1. Ag2Ge2RuS5 (R-3m, rhombohedral): r2SCAN+rVV10 theoretical band gap 0.0 eV
2. LaAs (lanthanum arsenide) (Cmcm, orthorhombic): DFT (r2SCAN) cell volume per atom 28 Å3/atom; vs experiment: LaAs (Fm-3m): volume 28.72 Å³/atom (diffraction)
3. Mn23Be6 (R3m, rhombohedral): DFT (r2SCAN) net magnetization 0.0 μB per atom
4. Bi2GeSe5 (P-3m1, trigonal): r2SCAN+rVV10 D_calc 6.36 g/cc, signed distance to the hull of all other phases (positive above) 160 meV/atom, cohesive energy per atom 3.06 eV atom⁻¹, DOS at EF 0.17 per eV per atom
5. YZrAsS5 (P212121): r2SCAN+rVV10 net magnetization 0.0 μB per atom
6. InTe2 (Cc, monoclinic): r2SCAN+rVV10 net magnetization 0.0 μB per atom
7. K5AgS2 (I4/mcm), (001) surface: DFT (r2SCAN) surface formation energy 0.1 J/m^2
8. Ba2MoN2 (P63/m): DFT (r2SCAN) (remark: the magnetic order is undecided) net magnetization 0.0 μB per atom
9. HfNbS (P4/nmm, tetragonal): MS2 modulus of elasticity in shear 60 GPa, Young's modulus (Y) 151 GPa
10. Ga6B (C2/m, monoclinic): DFT (r2SCAN) D_calc 5.50 g/cc, signed distance to the hull of all other phases (positive above) 80 meV/atom, cohesive energy per atom 3.24 eV atom⁻¹, DOS at EF 0.28 per eV per atom
11. ScSb3Te6 (P2_1/m, monoclinic): r2SCAN+rVV10 cell volume per atom 32 Å3/atom
12. Ca2CuFeO3S (P4/nmm, tetragonal): DFT (r2SCAN) largest local moment 3.59 μ_B, spontaneous magnetization 0.00 T, energy change from FM to the most stable non-FM ordering -283 meV per magnetic atom; vs experiment: Ca2CuFeO3S (P-42m): ordered moment 3.78 μB (for Fe, 8 K, neutron powder diffraction)
13. ZrTiFe4 (F-43m, cubic), double counting: fixed, bands: pbesol, kelvin: 300: PBEsol+DMFT at 300 K with a fixed double counting magnetic-ion character at the poorer band edge in DMFT, set to 0 if gapless or if a wide band determines the gap 0.00 %
14. Nb2V4InSn (Pmmn), (100) surface: DFT (r2SCAN) work function φ 4.5 eV
15. Rb3TlI4 (R-3m, rhombohedral), (01-15) surface: r2SCAN+rVV10 surface formation energy 0.2 J/m^2
16. LiV3OF11 (P21): r2SCAN+U+rVV10 heat of formation -3.0 eV atom⁻¹
17. LaYNiS5 (P2_1/m, monoclinic): r2SCAN+rVV10 cell volume per atom 20 Å3/atom
18. ZnSnWSe5 (P3m1, trigonal): r2SCAN+rVV10 heat of formation -0.4 eV atom⁻¹
19. ZnCoB2O5 (C2/c, monoclinic): r2SCAN+U net magnetization 0.0 μB per atom
20. Ru2WO6 (P2/c): DFT (r2SCAN) largest local moment 0.37 μ_B, spontaneous magnetization 0.00 T
21. ZrTi2Fe2Rh3Sn3 (P3m1, trigonal): r2SCAN+DMFT at 600 K with a fixed double counting, paramagnetic largest equal-time local moment ⟨m_z²⟩^(1/2) from dynamical mean-field theory (DMFT) 1.86 μ_B, largest long-lived local moment along one axis in paramagnetic DMFT 0.92 μ_B
22. KMn2F7 (Cmce, orthorhombic): r2SCAN+U cell volume per atom 12 Å3/atom
23. CuIn2AsS2 (I-4m2): DFT (r2SCAN) net magnetization 0.0 μB per atom
24. NaCdBi (Pnma), (013) surface: DFT (r2SCAN) work function φ 3.9 eV
25. Mn6IrGe (Fm-3m, cubic): DFT (r2SCAN) cell volume per atom 14 Å3/atom
26. Ni3S4 (Fd-3m): hybrid DFT (HSE06) theoretical band gap 0.0 eV
27. Be4Ni3Al5O16 (P-1): hybrid DFT (HSE06) (remark: the magnetic order is undecided) net magnetization 0.1 μB per atom
28. Rh2O3(II)-type ferric oxide (Pbcn, orthorhombic), (0 0 1) surface: DFT (r2SCAN) surface formation energy 1.4 J/m^2; vs experiment: Fe2O3 (R-3c): mean surface energy 1.357 J/m²
29. BaLaGe3 (I-42d, tetragonal): DFT (r2SCAN) net magnetization 0.0 μB per atom
30. Ti2AsF (R-3m, rhombohedral): r2SCAN+rVV10 cell volume per atom 15 Å3/atom
31. Sr3NiO5 (Pnnm, orthorhombic): r2SCAN+U cell volume per atom 14 Å3/atom
32. Co2Al2S5 (R3m): r2SCAN+rVV10 D_calc 3.60 g/cc, cohesive energy per atom 4.53 eV atom⁻¹, DOS at EF 0.124 per eV per atom